## Bi3SbSe2Te4 (space group Pm)
r2SCAN+rVV10 results
hole effective mass (harmonic mean over directions): 0.167 m_0

## LiIn<sub>3</sub> (space group I4/mmm)
PBEsol results
volume: 22 Å3/atom

## HgNO2 (space group P21/c), at 3 GPa
r2SCAN+D3(BJ) results
remark: without LO-TO splitting
top zone-centre optical mode: 1460 1/cm

## VNi<sub>2</sub>Zn (space group P4/mmm)
MACE-MPA-0 (machine-learned potential) results
minimum optical phonon frequency ω<sub>min</sub> at the Γ point (imaginary modes negative): 120.5 1/cm

## GaCl (space group Cmcm), +0.8% uniaxial strain along [001]
optB88-vdW results
minimum optical phonon frequency ω<sub>min</sub> at the Γ point (imaginary modes negative): 48.12 1/cm

## NiPt (space group R-3m), at the lattice parameters of RuPt
LDA results
density of electronic states g(E) within roughly 0.2 eV on either side of the Fermi level: 1.769 states/eV per atom
average electron speed at the Fermi level: 2.679 10⁵ m/s
spin polarisation in the vicinity of the Fermi level: -66.63 %
maximum spin magnetic moment on a single atom: 0.786 Bohr magnetons
measured: unstrained Ni0.5Pt0.5 (alloy, Fm-3m): ordered moment = 0.28 μB (for Ni, magnetic diffuse neutron scattering)

## ordered Ga<sub>0.75</sub>Al<sub>0.25</sub>P<sub>0.5</sub>As<sub>0.5</sub> (space group Amm2)
r²SCAN results
calculated energy band gap: 1.6 eV

## SrB<sub>2</sub>Te<sub>4</sub> (space group Cccm)
PET-OMAD-S+D3(BJ) (machine-learned potential) results
volume: 26 Å3/atom

## KGaGeS4 (space group I-4), on the lattice of KGaSnS4
PBEsol+SOC results
calculated energy band gap: 2.5 eV

## ordered AlP<sub>0.25</sub>As<sub>0.5</sub>Sb<sub>0.25</sub> (space group Pmm2)
PET-MAD-S 1.6 (machine-learned potential) results
Debye temperature from elastic wave velocities: 373.2 K

## VRuIrGa (space group F-43m)
PBEsol results
volume: 13 Å3/atom

## ordered Ga<sub>0.25</sub>Al<sub>0.75</sub>As<sub>0.75</sub>Sb<sub>0.25</sub> (space group Cm)
PBEsol results
volume: 24 Å3/atom